Crystal & Space group & System & measured & Theory & Remark & Computed band gap [eV] \\
\hline
Mg2Nb2O7 & C2/m & - & - & LDA & - & 3.31 \\
AuNO$_3$ & #161 & with the lattice vectors of AgNO$_3$ & - & PBEsol & doubtful: a control may not isolate what it is meant to, or may not be quite as described & 0.73 \\
Nb2S & P4/nmm & +3% uniaxial strain along [110], other dimensions held & - & GFN1-xTB (tight binding) & doubtful: it relaxed to a cell whose proportions differ from the given one's by over 8% & 0.00 \\
ordered Mg$_{0.75}$Cd$_{0.25}$O & #47 & - & - & HSE06 & - & 3.45 \\
InTl$_2$Sc$_3$S$_6$ & #12 & - & - & HSE06 & - & 1.12 \\
Cu$_2$GeS$_2$Se & #44 & +1% biaxial (001) strain at constant perpendicular cell length & - & WC & - & 0.00 \\
Ti4AuIn3 & P4/mmm & on the lattice of Zr4AuIn3 & - & vdW-DF2 & - & 0.00 \\
ZnMg3 & P-6m2 & - & - & SCAN & - & 0.00 \\
Rb$_2$TeF$_4$Br$_2$ & #139 & - & - & r²SCAN & - & 2.57 \\
YCuSnS3 & P21/m & - & - & LDA & - & 1.18 \\
Cu5Si & P-62m & -3% uniaxial strain along [11-20], other dimensions held & - & HISS & - & 0.00 \\
TiCdTeO$_6$ & #149 & with the lattice vectors of MgTiTeO$_6$ & - & DD-r2SCANH & - & 4.60 \\
Ag2Au2SnPbO4 & C2 & -0.5% biaxial strain in the (001) plane & - & HSE06 & - & 1.49 \\
ordered Hg$_{0.25}$Zn$_{0.75}$S & #8 & - & - & HSE06 & - & 2.23 \\
ZrHfGe$_2$O$_8$ & #119 & -0.8% (100) biaxial strain & - & DD-r2SCANH & - & 7.57 \\
ZnHg$_2$Cd$_2$Se$_5$ & #8 & - & - & HSE06 & - & 0.84 \\
GeHf$_3$C$_3$Sn & #38 & - & - & HSE06 & - & 0.00 \\
CaAgZnSi2 & I-4m2 & +1.5% biaxial strain in the (001) plane & - & WC & - & 0.00 \\
GaCuNiLa & #160 & - & - & HSE03 & - & 0.00 \\
BiSbSe$_2$Te & #8 & - & BiSbSe2Te (alloy, R-3m): band gap 0.26 eV (5 K, onset of infrared transmittance) & r2SCAN+D4+SOC & doubtful: the gap is so narrow that the bands may be crossed or inverted & 0.06 \\
CMn2 & P-3m1 & on the lattice of CV2 & - & PBEsol & - & 0.00 \\
scheelite-type WCaO$_4$ & - & - & - & M06-SX & - & 6.31 \\
CdCu$_2$GeSe$_3$Te & #8 & under uniaxial strain of +0.5% in the [010] direction & - & vdW-DF3-opt2 & - & 0.00 \\
NaBaAs & F-43m & - & - & r2SCAN+SOC & - & 1.31 \\